formula & symmetry & system & measured & functional & remark & result \\
\hline
ordered ZnSe0.75S0.25 & No. 215 & - & - & PBEsol & - & calculated minimum vertical band gap 1.387 eV \\
Bi2MnTe4 & - & 2D slab & - & PBE+U & - & magnetization M 0.7 μB per atom \\
GeSi2O6 & No. 5 & - & - & GLLB-SC & doubtful & harmonic mean of the directional hole effective masses 4.192 m_e \\
ordered Zn0.25Hg0.75S0.75Te0.25 & No. 25 & cell parameters taken from CdHg3S3Te & - & PBEsol & - & nearest-neighbor distance averaged over all atoms 2.686 angstrom; average distance from the Zn site to its 6 nearest neighbors 2.723 angstrom \\
ordered Ba0.5Sr0.5TiO3 & No. 225 & uniaxial strain ε = -3% along [001] & Ba0.5Sr0.5TiO3 (alloy, Pm-3m): band gap = 3.46 eV (film, optical absorption edge) & PBEsol & - & calculated bandgap 1.7 eV \\
Ca5OSe4 & No. 139 & - & - & SevenNet-l3i5 (machine-learned potential) & - & elastic modulus C44 24.35 GPa; polycrystalline Poisson's ratio ν (Hill average) 0.251; aggregate compressional wave velocity VP 4.903 km/s; S-wave velocity of the polycrystalline material 2.826 km/s; Debye temperature from elastic wave velocities 322.0 K \\
CuLi2Sb & No. 216 & ε_biax = +2% in the (001) plane & - & PBEsol & - & elastic strain energy 2.583 meV per atom; mean biaxial stress (tension positive) 1.442 GPa \\
Mn2Cr2SrO8 & No. 12 & - & - & PBE+U & - & E_f -2.3 eV/atom \\